Calculated properties

[B3LYP] Zn2SnGeO6 (R3): calculated band gap Eg = 3.23 eV
[r²SCAN] LuPrSn6 (P4/mmm): mean atomic volume = 26.0 Å^3/atom
[HSEsol] MnAl2Te4 (I-42m): largest atomic spin magnetic moment = 4.431 μ_B
[HSE06@PBE] o-HfO2 (Pca21): calculated band gap Eg = 6.37 eV; vs experiment: HfO2 (phase not stated): band gap 5.65 eV (indirect)
[HSE06] InScN2 (P-4m2): calculated band gap Eg = 2.38 eV
[PBE] CaCo6Ge3Si3 (P-6m2), pressurized to 3 GPa: lattice parameter along the a axis = 5.008 Å, c-axis length = 7.625 Å, D_calc = 6.975 g/cm3, average distance from each atom to its closest neighbor = 2.399 Å, mean Ca-site bond distance (CN = 2) = 2.618 Å
[PBE] ZnSiN2 (P3m1) (remark: doubtful): enthalpy of formation = -0.41 eV per atom
[RPBE] Al2O2Se (I4/mmm): enthalpy of formation = -1.63 eV per atom
[rev-vdW-DF2] NbN (I41md): mean atomic volume = 11.0 Å^3/atom; vs experiment: NbN (Fm-3m): volume 10.57 Å³/atom (diffraction)
[vdW-DF-C09] CaAgGe (P-62m), biaxially strained by +1% in the (0001) plane: calculated band gap Eg = 0.00 eV
[PBEsol] Ruddlesden–Popper Sr2FeO3F, ferromagnetic (001) planes stacked antiferromagnetically: lattice parameter along the a axis = 3.808 Å, c-axis length = 13.17 Å, D_calc = 5.184 g/cm3, average distance from each atom to its closest neighbor = 2.160 Å; vs experiment: Sr2FeO3F (P4/nmm): a = 3.866, c = 13.177 Å
[SevenNet-0 (machine-learned potential)] TiNbCoAl3 (Amm2) (remark: doubtful: it relaxed to a cell whose proportions differ from the given one's by over 8%): Hill-averaged shear modulus GH = 32.67 GPa, modulus of elasticity (Hill average) = 91.36 GPa
[PET-OMat-S (machine-learned potential)] ScTaH2 (Pmmm) (remark: without LO-TO splitting): ω_max(Γ) = 1487 1/cm
[PBE+D3(BJ)] BiTe (P63/mmc), started as NiAs type: mean atomic volume = 31.9 Å^3/atom; vs experiment: BiTe (P-3m1): volume 33.89 Å³/atom (diffraction)
[r2SCAN+rVV10] PtSeTe (P-3m1), P-3m1 order with 25% unlike pairs (remark: doubtful: it includes the strain energy of another functional's geometry): energy relative to the P-3m1 ordering with 50% unlike pairs = 7.663 meV per atom
[LDA] CaSrHf2O6 (Amm2): effective mass of electrons = 0.77 m0
[MACE-MPA-0 (machine-learned potential)] TiTa3Co8 (P3m1): Hill-averaged shear modulus GH = 65.84 GPa, modulus of elasticity (Hill average) = 178.7 GPa, single-crystal elastic constant C11 = 320.9 GPa, single-crystal elastic constant C12 = 166.0 GPa, single-crystal elastic constant C13 = 153.1 GPa, single-crystal elastic constant C33 = 296.0 GPa
[PBEsol] Cs2HgS2 (Pbam), (010) biaxial strain, ε∥ = +2.4%, ε⊥ = 0: calculated band gap Eg = 2.21 eV
[rSCAN] ScN (Fm-3m), +1% uniaxial strain parallel to [111]: calculated minimum direct band gap = 1.152 eV; vs experiment: unstrained ScN (rock-salt, Fm-3m): smallest direct gap 2.1 eV
[PBE+D3(BJ)] SnZnO2 (P4mm) (remark: doubtful): effective mass of electrons = 0.32 m0
[SevenNet-0 (machine-learned potential)] tetragonal Sr3Ru2O7, -4.5% uniaxial strain parallel to [110]: mean atomic volume = 13.3 Å^3/atom; vs experiment: unstrained Sr3Ru2O7 (I4/mmm): volume 12.96 Å³/atom (diffraction)
[PBE+D3(BJ)] NbWS4 (P-6m2), +2% biaxial strain in the (0001) plane: lattice parameter along the a axis = 3.288 Å, c-axis length = 11.94 Å, D_calc = 6.017 g/cm3, average distance from each atom to its closest neighbor = 2.449 Å, minimum first-shell distance around Nb = 2.462 Å, distance from Nb to its farthest first-shell neighbor = 2.462 Å
[PBEsol] In2GaYN4 (Pm), pressurized to 3 GPa: harmonic average of the effective mass of holes over crystal directions = 1.833 m0
[PBEsol] Ga4AlN5 (R3m): harmonic average of the effective mass of holes over crystal directions = 0.442 m0
[PBE+D3] CdHgSe2 (P3m1), biaxially strained by -1.5% in the (11-20) plane: frequency of the lowest Γ-point optical mode (negative values denote imaginary frequencies) = 19.81 1/cm
[PET-OMAD-S+D3(BJ) (machine-learned potential)] Sb2SSeTe (R3m): mean atomic volume = 25.4 Å^3/atom
[PBE+U] pyrochlore Y2V2O7: largest atomic spin magnetic moment = 1.040 μ_B
[rev-vdW-DF2] MoSeTe (P-6m2), biaxially strained by +2% in the (0001) plane: lattice parameter along the a axis = 3.486 Å, c-axis length = 26.78 Å, D_calc = 7.130 g/cm3, average distance from each atom to its closest neighbor = 2.639 Å, minimum first-shell distance around Te = 2.722 Å, distance from Te to its farthest first-shell neighbor = 2.731 Å
[PBEsol] ZrMoN2 (P-3m1), (11-20) biaxial strain, ε∥ = +1.5%, ε⊥ = 0: electronic DOS in a window of about ±0.2 eV centered on the Fermi energy = 0.327 states/eV per atom
[PBE+D3(BJ)] Hf3Ta2S2Se8 (Cm): lattice parameter along the a axis = 22.05 Å, length of lattice vector b = 3.569 Å, c-axis length = 8.719 Å, D_calc = 7.902 g/cm3, average distance from each atom to its closest neighbor = 2.579 Å, conventional unit cell angle β = 102.6 deg
[GFN1-xTB (tight binding)] Ge: theoretical Vickers hardness (Hv, empirical model) = 5.024 GPa, polycrystalline P-wave velocity = 4.796 km s⁻¹, S-wave velocity of the polycrystalline material = 2.593 km s⁻¹, ΘD (elastic) = 297.2 K; vs experiment: Vickers hardness 7.5 GPa (single crystal, 300 K), longitudinal speed of sound 5.5 km/s (single crystal), transverse speed of sound 3.2 km/s (cubic), Debye temperature 360 K (diamond type)
[rev-vdW-DF2] GeGa2S4 (R-3m): mean atomic volume = 19.2 Å^3/atom